Calculated properties

Formula, Space group, Theory, Atomic volume [Å³/atom], measured
Zn4S2SeTe, Pm, Stillinger-Weber (force field), 23, -
Pd3Ga, Pm-3m, MACE-MPA-0 (machine-learned potential), 15, -
LiInO2, I41/amd, r2SCAN, 11, -
ZnIn2Te4, C2, PBEsol, 33, -
Rb4MoSe3S, R3m, PBE, 37, -
Hg4Te3Se, P-43m, PBEsol, 33, -
Cs4HfZrI12, R-3m, PBEsol, 43, -
Co2GeSi, P21, SevenNet-0 (machine-learned potential), 12, -
ScAlO3, R3c, SevenNet-l3i5+D3(BJ) (machine-learned potential), 10, ScAlO3 (Pnma): volume 9.30 Å³/atom (diffraction)
LiAgTa2O6, R32, SevenNet-l3i5 (machine-learned potential), 12, -
MnP-type WP, Pnma, PET-OMat-S (machine-learned potential), 15, volume 14.39 Å³/atom (diffraction)
Th2SeS5, Pm, r2SCAN+D3(BJ), 26, -
HfSiO4, I-4m2, SevenNet-0+D3(BJ) (machine-learned potential), 11, HfSiO4 (I41/amd): volume 10.73 Å³/atom (diffraction)
NbW6, Fmmm, GFN1-xTB (tight binding), 17, -
Hf2CN, R-3m, LDA, 11, -
ferroelectric NaNO2, -, PBE+D3(BJ), 14, volume 13.92 Å³/atom (diffraction)